Calculated properties

PBEsol predicts that BaSr<sub>3</sub>Cu<sub>4</sub>Sb<sub>4</sub> (C2/m) has a volume per atom of 25.9 Å3/atom.
r2SCAN predicts that Mg2C (Fm-3m) has a volume per atom of 13.3 Å3/atom.
rVV10 gives Sr<sub>3</sub>GeO<sub>5</sub> (P-43m) a volume per atom of 17.2 Å3/atom.
In the lab, P3N5 (Imm2) at ambient pressure shows a volume of 9.25 Å³/atom (diffraction). PET-OMat-S (machine-learned potential) predicts that gamma-P<sub>3</sub>N<sub>5</sub> (Imm2) (under 16 GPa) has a volume per atom of 8.6 Å3/atom.
N12 gives YZr<sub>3</sub>Al<sub>8</sub> (P3m1) a volume per atom of 18.0 Å3/atom.
SCAN gives Rh<sub>2</sub>B<sub>3</sub> (P6<sub>3</sub>/mmc) a volume per atom of 9.7 Å3/atom.
PET-OMAD-S (machine-learned potential) gives Mg<sub>3</sub>GeSe<sub>4</sub> (I-42m) a volume per atom of 27.4 Å3/atom.
MS-B86bl predicts that CoAuCu (P3m1) (+3% biaxial strain in the (11-20) plane) has a volume per atom of 14.2 Å3/atom.